Simulation summary

## B1 PbS
PET-MAD-S 1.6 (machine-learned potential) results
G_Hill: 27.54 GPa
Young's modulus E in the Hill approximation: 71.10 GPa
C11: 130.8 GPa
C12: 19.63 GPa
C44: 16.49 GPa
Voigt-Reuss-Hill Poisson ratio ν_VRH: 0.291
expt.: shear modulus = 31.9 GPa (galena, 298 K, isotropic average), Young's modulus = 84 GPa (cubic, 293 K, polycrystal average from single-crystal data), C11 = 126.1 GPa (rock salt, 300 K), C12 = 29.8 GPa (galena, single crystal, 298 K), C44 = 23 GPa (300 K), Poisson's ratio = 0.28 (300 K, ultrasonic pulse-echo)

## ordered HfS1.25Te0.75 in #8
PBE+SOC results
remark: doubtful: it includes the strain energy of another functional's geometry
formation energy: -1.27 eV atom⁻¹

## Sr2HfNbO6 in #123, P = 6 GPa
DFT (PBEsol) results
atomic volume: 13.0 Å^3/atom

## Al2GaNP2 in P3m1
DFT (PBEsol) results
atomic volume: 17.2 Å^3/atom

## ordered W0.75Mo0.25S2 in #44
rev-vdW-DF2 results
a-axis length: 3.170 Å
b-axis length: 24.76 Å
unit cell dimension c: 5.491 Å
D_calc: 6.965 g/cc
average nearest-neighbour interatomic distance: 2.414 Å

## Ti2NiAl3 in P63/mmc
DFT (PBE) results
formation energy: -0.48 eV atom⁻¹

## InGa4P3As2 in R3m, +2% uniaxial strain along [0001]
GFN1-xTB (tight binding) results
atomic volume: 23.6 Å^3/atom

## InS, freestanding sheet
PBE0@PBE results
computed E_gap: 3.46 eV

## Na4MgTe2Cl2 in I4/mmm
SevenNet-l3i5 (machine-learned potential) results
atomic volume: 26.0 Å^3/atom

## FeTaSe4 in #187, ISPIN = 1
rVV10 results
density of states N(E) averaged over approximately E_F ± 0.4 eV: 0.851 states/eV per atom
relative energy vs. the run started from ferromagnetic order: 179.1 meV per Fe atom

## ferroelectric LiNbO3 in #161, +1.5% biaxial (0001) strain at constant perpendicular cell length
RPBE results
harmonic average of the effective mass of holes over crystal directions: 2.362 m₀
strain-induced change in total energy: 2.707 meV atom⁻¹
mean in-plane stress σ_∥ (positive = tensile): 2.846 GPa

## wurtzite GaN
DFT (PBE) results
static k value: 10.9
expt.: static permittivity = 9 (wurtzite)

## Fe2Pt2Ni in #107
DFT (PBEsol) results
total magnetic moment per atom: 1.35 Bohr magnetons per atom

## In3GaTeSe3 in P3m1, +2.25% shear strain between [11-20] and [1-100]
PBE+D3(BJ) results
remark: doubtful: the gap is so narrow that the bands may be crossed or inverted
computed E_g (direct): 0.050 eV

## Li3OCl in Pm-3m, +2.25% biaxial strain in the (111) plane, other dimensions held
PET-OMAD-S+D3(BJ) (machine-learned potential) results
strain-induced change in total energy: 5.302 meV atom⁻¹
mean in-plane stress σ_∥ (positive = tensile): 3.281 GPa

## MnFe4 in #166
DFT (PBEsol) results
remark: doubtful
a-axis length: 2.414 Å
unit cell dimension c: 29.58 Å
D_calc: 9.291 g/cc
average nearest-neighbour interatomic distance: 2.406 Å

## Sc2Zr2Al3 in #191
PET-MAD-S 1.6 (machine-learned potential) results
C44: 51.54 GPa

## TiMoCN in #160
PET-MAD-S 1.6 (machine-learned potential) results
lowest optical-branch frequency at the BZ center (negative for an imaginary mode): 155.9 cm⁻¹

## HfZrCSe in #160, (0001) in-plane biaxial strain of +1.2%
DFT (PBEsol) results
remark: doubtful: the smearing may have much effect on the result
electronic density of states at the Fermi level N(E_F): 0.244 states/eV per atom

## Hf2TiSnS8, freestanding sheet, under an in-plane biaxial strain of +1.6%
SevenNet-0 (machine-learned potential) results
strain-induced change in total energy: 4.342 meV atom⁻¹
average in-plane stress σ_2D (+ tensile, − compressive): 1.123 N/m

## Fe6PtCo in #123, (110) in-plane biaxial strain of +3%
DFT-LDA results
density of states N(E) averaged over approximately E_F ± 0.2 eV: 0.875 states/eV per atom
near-E_F spin polarization: -32.21 %
max. atomic spin moment m_s: 2.613 Bohr magnetons

## HfZrTiSe6, freestanding sheet, under an in-plane biaxial strain of +1.5%
CHGNet 0.3.0 (machine-learned potential) results
strain-induced change in total energy: 2.050 meV atom⁻¹
average in-plane stress σ_2D (+ tensile, − compressive): 0.523 N/m

## Cu3NbSe2S2 in Cmm2
DFT (PBEsol) results
atomic volume: 20.9 Å^3/atom

## Cs2TiWBr6 in #164
DFT (r2SCAN) results
remark: doubtful
density of states N(E) averaged over approximately E_F ± 0.2 eV: 0.292 states/eV per atom

## LaZrNO2 in #51
DFT (r2SCAN) results
formation energy: -2.92 eV atom⁻¹

## chalcopyrite AgAlS2
PBE0 results
computed E_g (direct): 3.542 eV
expt.: band gap = 3.13 eV (chalcopyrite)

## thiospinel FeCo2S4
DFT (PBEsol) results
density of states N(E) averaged over approximately E_F ± 0.4 eV: 0.667 states/eV per atom

## Ba2TiSnO6 in #38, uniaxial [001] strain of +1.6%
PBEsol+U results
remark: doubtful
harmonic average of the effective mass of holes over crystal directions: 1.091 m₀

## Rh2CuAl5 in #6
DFT (PBE) results
computed E_gap: 0.00 eV

## In7P4As2Sb in Cm
SevenNet-l3i5 (machine-learned potential) results
atomic volume: 28.6 Å^3/atom

## BaCaTi2O6 in Pm, at 4 GPa
DFT (PBEsol) results
electron effective mass m*: 0.60 m₀

## ordered Mg0.25Zn0.75Te in #8
PBE+D3(BJ) results
remark: doubtful: it includes the strain energy of another functional's geometry
formation energy: -0.46 eV atom⁻¹